* iridium gallium sulfide (IrGaS) (space group Pmn2_1, orthorhombic): HSE06 theoretical largest energy gap near the Fermi level 1.267 eV, theoretical E_LUMO − E_HOMO 1.267 eV
* vysotskite (PdS) (space group P4_2/m, tetragonal), chromium incorporated on the palladium sublattice (site 2 of 3), 1 out of 16: CAM-B3LYP theoretical largest energy gap near the Fermi level 3.543 eV, theoretical E_LUMO − E_HOMO 3.543 eV, net spin magnetic moment per cell 4 μB, maximum local spin moment 3.599 μB; vs experimental value: undoped PdS (P42/m): optical gap = 1.6 eV (at an unstated temperature)